According to rev-vdW-DF2, hydrogen (H) (space group I4/mmm) (+1.2% uniaxial deformation along [001]) has a computed direct band gap of 9.567 eV. Experiment gives unstrained H2 (solid, P63/mmc) a band gap of 15.0 eV (solid molecular hydrogen).
According to WC, zirconium dioxide (ZrO2) (space group Pca21) (under biaxial strain of -1% in the (001) plane) (remark: doubtful) has an electron effective mass of 1.20 m_e.
According to PBE, BaCa2PbS (space group P4/mmm) has a volume per atom of 35.3 A^3/atom.
According to r²SCAN, Zr2MoRu3Si3 (space group Amm2) (+2% uniaxial deformation along [100]) has a longest Si–neighbour distance in the first coordination sphere of 2.795 Å and an average transverse strain of -0.740 %.
At the r²SCAN level, elemental silver (Ag) (space group R-3m) (+1.5% uniaxial deformation along [1-100]) shows a lattice parameter c of 21.50 Å, a calculated density of 10.29 g/cm³, an average nearest-neighbor distance of 2.870 Å, a min. Ag–1NN distance of 2.870 Å, a longest Ag–neighbour distance in the first coordination sphere of 2.922 Å and an average transverse strain of -0.516 %. Experimentally, unstrained Ag (phase not stated) has a density of 10.5 g/cm³ (293 K, cubic).
At the optB88-vdW level, Hf3Nb3C2N4 (space group Cm) shows an E_form of -1.53 eV atom⁻¹.
According to PBE, Cd2GeSiN4 (space group Pc) (lattice parameters set to Cd2SnSiN4 values) has a harmonic mean of the directional hole effective masses of 1.168 m_e.
According to CHGNet 0.3.0 (machine-learned potential), L10 NiFe ([110]–[001] shear strain: +3.6%) has a lowest optical phonon frequency at Γ (imaginary shown as negative) of 128.9 1/cm.
According to PBEsol, LiLaV2O7 (space group I-4m2) has a volume per atom of 11.6 A^3/atom.
According to AM05, defect chalcopyrite mercury thiogallate has a harmonic mean of the directional hole effective masses of 0.425 m_e.
According to optB86b-vdW, ReNi2Si (space group Fm-3m) has a computed band-gap energy of 0.00 eV.
At the PBEsol level, Co4Cu (space group Cm) (-2% uniaxial strain along [100]) shows a magnetization M of 1.24 μB per atom.
According to r²SCAN, hexagonal gadolinia (space group P-3m1) (remark: doubtful: it includes the strain energy of another functional's geometry) has a ΔE relative to Ia-3 of 30.56 meV/atom.
At the PBEsol level, 24R-silicon carbide (under biaxial strain of +1.5% in the (0001) plane) shows a strain energy per atom of 8.289 meV/atom and an average in-plane normal stress (+ tensile, − compressive) of 8.385 GPa.
According to r²SCAN, Sr2ZrTiO6 (space group P4/mmm) (remark: doubtful) has a harmonic mean of the directional hole effective masses of 1.290 m_e.
According to LDA, RuCuBC (space group Amm2) has an E_form of 0.42 eV atom⁻¹.
According to r²SCAN, Sr4LaMn5O13 (space group Pm) has a magnetization M of 0.87 μB per atom.
At the GFN1-xTB (tight binding) level, MnP-type NiSi (space group Pnma) (remark: doubtful: it relaxed to a cell whose proportions differ from the given one's by over 8%; without LO-TO splitting) shows a highest optical phonon frequency at Γ of 290 1/cm. Experiment gives NiSi (Pnma) a highest zone-centre phonon of 398 cm⁻¹ (film, Raman scattering at room temperature).
At the PBE level, Ge2ZrTiO6 (space group R3m) shows a harmonic mean of the directional hole effective masses of 1.583 m_e and a ΔE relative to Pmm2 of -83.92 meV/atom.
According to PBEsol, WTi2VO8 (space group C222) (+3.6% uniaxial deformation along [010]) has a longest V–neighbour distance in the first coordination sphere of 1.999 Å and an average transverse strain of -0.807 %.
According to PBE+U, Eu4RuRh6Si6 (space group Im-3m) has an a-axis lattice constant of 8.466 Å.
According to PET-OMat-S (machine-learned potential), Pd3P (space group I-4) has a lowest optical phonon frequency at Γ (imaginary shown as negative) of 45.33 1/cm.
At the PBE+D3 level, hexagonal lutetia shows a lowest optical phonon frequency at Γ (imaginary shown as negative) of 99.14 1/cm.
According to HSE06@PBE, MgZn3O4 (space group I-42m) has a computed band-gap energy of 3.12 eV. Measurements on MgZn3O4 (alloy, P63mc) find a band gap of 3.83 eV (film, optical absorption).